Calculated properties

Crystal; Symmetry; Case; Functional; Remark; V/N [A^3/atom]; experiment
AuTe2S; Cm; -; r2SCAN meta-GGA; -; 27.1; -
Ag₃As₁₁; Cm, #8; -; MACE-MPA-0 (machine-learned potential); -; 25.7; -
YTlGeBr₆; P312, #149; -; HSE06 hybrid DFT; -; 37.4; -
Zn₂Ge₂P₂SbAs; P1, #1; biaxial ε∥ = +0.8%, (001) plane; DFT (PBEsol); -; 22.4; -
ZrAuIn; F-43m; -; DFT (PBEsol); -; 22.0; -
BaAgZn₂; Fm3̄m, #225; -; r2SCAN meta-GGA; -; 24.2; -
IrRh₂Al₄; Cmmm, #65; -; PET-OMat-S (machine-learned potential); -; 15.1; -
CsI₂; C2/m, #12; -; DFT (PBEsol); -; 52.0; -
LiMgZrAu; F4̄3m, #216; -; r2SCAN meta-GGA; -; 17.8; -
LuScV2O8; I-4m2; -; HSE06 hybrid DFT; -; 12.2; -
La₃LuAg₄O₄; I4mm, #107; -; optPBE-vdW; -; 20.7; -
AgGaSe2; P-4m2; +1.6% uniaxial strain along [110]; PET-OMat-S (machine-learned potential); -; 25.9; unstrained AgGaSe2 (I-42d): volume 24.26 Å³/atom (diffraction)
Cu₂CdGeS₂Se₂; Fmm2, #42; biaxial ε∥ = -2.4%, (001) plane; CAM-B3LYP; -; 21.5; -
Zn₃Cd₂In₂S₈; F222, #22; -; r2SCAN meta-GGA; -; 23.2; -
MgCd₃Te₄; Amm2, #38; -; DFT (PBEsol); -; 34.0; -
Sc2MnAuC; P4/mmm; -; DFT (PBEsol); "not the ground state; doubtful: the cells may be in different spin or electronic states, so their differences needn't come from the stated change"; 15.1; -
Ba4SSe3; Cmmm; -; DFT (PBEsol); -; 34.2; -
TaNb6Au; Pm-3; -; optB88-vdW; -; 18.3; -
Sn₃Ge₃C₂; R3m, #160; -; DFT (PBEsol); -; 18.9; -
Ga₃SbN₃As; P3m1, #156; -; HSE06 hybrid DFT; -; 14.6; -
SiGe₃C₆; Cm, #8; -; DFT (PBEsol); -; 10.5; -
ScTaIr₂; Pm, #6; -; SevenNet-l3i5 (machine-learned potential); -; 16.5; -
TiNbGe₂As₂; P4mm, #99; -; HISS; -; 16.3; -
Cd₅S₄Se; R3m, #160; 8 GPa; DFT-LDA; -; 22.6; -
Au₃Cu; Pmm2, #25; -; r2SCAN+rVV10+SOC; -; 15.9; Au3Cu (Pm-3m): volume 15.76 Å³/atom (diffraction)
K₂NaLiTe₂; P4̄m2, #115; -; DFT (PBEsol); -; 31.8; -
MgCdTe₂; R3m, #160; uniaxial strain ∥ [0001]: -3%; r2SCAN meta-GGA; -; 34.0; -
MgZn₃S₃Te; Amm2, #38; -; PET-MAD-S 1.6 (machine-learned potential); -; 22.5; -
Ga₂Se₃; C2/m, #12; -; vdW-DF2; -; 28.7; Ga2Se3 (Cc): volume 24.56 Å³/atom (diffraction)
NbRh₂Al₃; P4/mmm, #123; biaxial ε∥ = -1%, (001) plane; DFT (PBEsol); -; 14.1; -
ZnPbP₂; I4̄2d, #122; biaxial ε∥ = +3%, (001) plane; r2SCAN meta-GGA; -; 24.6; -
Sc₂HfPt₂; P3̄m1, #164; -; SCAN; -; 20.0; -